Calculated properties

* CTe2 [P4_2/mnm]: rVV10 E_form 1.11 eV atom⁻¹
* C6H12N2Te4Sn [C2/c]: optB88-vdW directionally averaged hole effective mass (harmonic mean) 0.864 m0
* TiPt8 [I4/mmm]: MEAM (force field) cell volume per atom 15.2 Å3/atom; vs experimental value: volume 14.96 Å³/atom (diffraction)
* Fe4CoNi15 [P4/mmm], -3% uniaxial strain along [110]: DFT-PBEsol largest atomic spin magnetic moment 2.845 Bohr magnetons, longitudinal stress in uniaxial tension (+) or compression (−) -10.77 GPa
* double perovskite Sr2FeNbO6 [I4/m]: DFT-PBEsol (remark: not the ground state) magnetic moment per atom 0.49 μB/atom
* ScRu2Co [P4/mmm]: DFT-r2SCAN density of states within about 0.2 eV of the Fermi energy 0.914 states/eV per atom, Fermi-surface average of vF 4.241 10⁵ m/s, near-EF spin polarization -13.59 %, largest atomic spin magnetic moment 1.718 Bohr magnetons
* Ca2SiO4 [I4/mmm], under 16 GPa pressure: DFT-r2SCAN C33 446.2 GPa, C44 115.8 GPa, VRH Poisson's ratio 0.267, polycrystalline longitudinal sound velocity 10.11 km s⁻¹, shear sound speed (polycrystalline) 5.700 km s⁻¹, Debye temperature ΘD from the average sound velocity 880.9 K
* LiBeP [P6_3/mmc]: optPBE-vdW E_form -0.62 eV atom⁻¹
* wolframite-type MgWO4 [P2/c], -0.5% uniaxial strain along [010]: DFT-HSE06 largest W–ligand distance in the first coordination shell 2.122 angstrom, average lateral strain 0.144 %
* BaPbHf2O6 [Pmm2], +4.5% shear strain between [001] and [010]: DFT-r2SCAN average electron effective mass 0.93 m0
* Hf2PtGe [P2_1/m], same cell size and shape as Hf2CoGe: DFT-r2SCAN average nearest-neighbour interatomic distance 2.596 angstrom, average distance from the Pt site to its 9 nearest neighbors 2.710 angstrom
* Na4Y2ScInS8 [C2/m], ε_biax = +3% in the (100) plane: Hartree-Fock median photon energy of the optical transitions 13.61 eV
* Zr2Hf2Ge3 [C2/m]: r2SCAN-L (remark: doubtful: it includes the strain energy of another functional's geometry) E_form -0.43 eV atom⁻¹
* C14H22Cl2Cu2N4O2 [P-1]: rVV10 (remark: without LO-TO splitting) ω_max(Γ) 3173 cm^-1
* Hf2SnS2Se4 [P3m1], under 2 GPa pressure: DFT (LDA) (remark: doubtful: the gap is so narrow that the bands may be crossed or inverted) calculated Eg (direct) 1.138 eV
* Pd2Au5AgHg [P-1], P-1 ordering, 0% unlike pairs: DFT-PBEsol E_form -0.07 eV atom⁻¹
* Ag3Rh3Ir6Al4 [Cm]: DFT-r2SCAN density of states within about 0.4 eV of the Fermi energy 0.809 states/eV per atom
* SnGe4Si7 [Cm], ε_biax = -3% in the (010) plane: GFN1-xTB (tight binding) strain energy per atom 19.16 meV/atom, average in-plane stress (tensile positive) -4.142 GPa
* SC16 GaAs [Pa-3]: GFN1-xTB (tight binding) hardness (Vickers, empirical estimate) 5.061 GPa, polycrystalline longitudinal sound velocity 4.272 km s⁻¹, shear sound speed (polycrystalline) 2.482 km s⁻¹, Debye temperature ΘD from the average sound velocity 292.3 K; vs experimental value: GaAs (F-43m): longitudinal speed of sound 5.24 km/s, transverse speed of sound 3.35 km/s (single crystal, 300 K, piezoelectrically active shear mode), Debye temperature 344 K (0 K); GaAs (cubic, F-43m): Knoop hardness 750 kgf/mm² (298 K)
* YGe2 [I4_1/amd], ε_biax = +1% in the (001) plane: DFT-r2SCAN εzz (z normal to the (001) plane) -0.684 %
* Ti8Ni [I4/mmm]: MACE-MPA-0 (machine-learned potential) min. optical phonon freq. at Γ (imag. as negative) -80.70 cm^-1
* Ca2Ag2MnNi7 [Pm]: DFT-HSE06 calculated energy band gap 0.00 eV
* Pb2Sn6Se7S [Cm], ε_biax = -2% in the (010) plane: optPBE-vdW calculated energy band gap 0.51 eV
* Co5Pd [P4/mmm], biaxially strained by +3% in the (110) plane, cell otherwise fixed: DFT-PBEsol (remark: doubtful) strain energy per atom 28.05 meV/atom
* C7H11NO4 [P2_1], under 4 GPa pressure: rVV10 cell volume per atom 6.9 Å3/atom; vs experimental value: C7H11NO4 (P21) at ambient pressure: volume 8.09 Å³/atom (100 K, diffraction)
* LuBiC3N6 [R3]: DFT-HSE06 E_onset (α = 10 μm⁻¹) 4.011 eV, reflectance (589 nm) 12.67 %, real refractive index (589 nm) 2.105, k at 589 nm 0.000, real refractive index (193 nm) 1.780, k at 193 nm 1.199
* Ir12Co2Ni [I4/m], ε_biax = +1.6% in the (001) plane: vdW-DF-cx calculated energy band gap 0.00 eV
* Co4Ga3Pb [R-3m]: DFT-r2SCAN (remark: doubtful: two programs disagree under PBEsol) cell length c 23.15 angstrom
* MnPtSe4 [C2/m]: rMGGAC largest atomic spin magnetic moment 3.512 Bohr magnetons
* Fe5Co6Ga [Cmmm], +2.25% shear, axes [001] and [010]: DFT-r2SCAN density of states within about 0.4 eV of the Fermi energy 0.274 states/eV per atom, near-EF spin polarization 8.92 %, largest atomic spin magnetic moment 3.093 Bohr magnetons, strain energy per atom 2.681 meV/atom, shearing stress 3.347 GPa
* Sr5N2Se2 [C2/m], under 8 GPa pressure: PET-OMat-S (machine-learned potential) cell volume per atom 23.4 Å3/atom
* ZrTe2 [P6_3mc]: rev-vdW-DF2 density of states within about 0.2 eV of the Fermi energy 0.351 states/eV per atom, polycrystalline shear modulus in the Voigt-Reuss-Hill approximation 16.17 GPa, Hill-averaged Young's modulus 40.40 GPa, C11 66.02 GPa, C12 14.91 GPa, C13 11.98 GPa